Simulation summary

Task: estimate the DFT (PBE) result for Al3SbAs2 in P3m1, #156 (under biaxial strain of -1.5% in the (0001) plane) (remark: without LO-TO splitting).
Answer: top optical phonon 365 cm⁻¹

Task: estimate the SevenNet-0 (machine-learned potential) result for rock-salt HfC in Fm-3m (+1% biaxial strain in the (001) plane, other dimensions held) (remark: without LO-TO splitting).
Answer: top optical phonon 350 cm⁻¹

Q: What does DFT (PBEsol) give for cristobalite-type BAsO4 (under biaxial strain of +1.5% in the (110) plane) (remark: without LO-TO splitting)?
A: The top optical phonon is 940 cm⁻¹.

Q: What does SevenNet-0 (machine-learned potential) give for Hf3Ge3N8 in R3 (remark: without LO-TO splitting)?
A: The top optical phonon is 766 cm⁻¹.

Task: estimate the SevenNet-0 (machine-learned potential) result for alpha-Ga (under biaxial strain of +1% in the (100) plane) (remark: doubtful: it relaxed to a cell whose proportions differ from the given one's by over 8%; without LO-TO splitting).
Answer: top optical phonon 181 cm⁻¹
In experiments on unstrained Ga (Cmce), the highest zone-centre phonon is 246 cm⁻¹ (Raman scattering).

Q: What does DFT (PBEsol) give for GaMg2K in F-43m, #216 (remark: without LO-TO splitting)?
A: The top optical phonon is 192 cm⁻¹.

Q: What does PET-OMAD-S (machine-learned potential) give for AlIn2PSb2 in P3m1, #156 (at the lattice parameters of In2GaPSb2) (remark: without LO-TO splitting)?
A: The top optical phonon is 318 cm⁻¹.

Task: estimate the PBE+D3(BJ) result for ordered GaTe0.25Se0.5S0.25 in P3m1, #156 (remark: without LO-TO splitting).
Answer: top optical phonon 311 cm⁻¹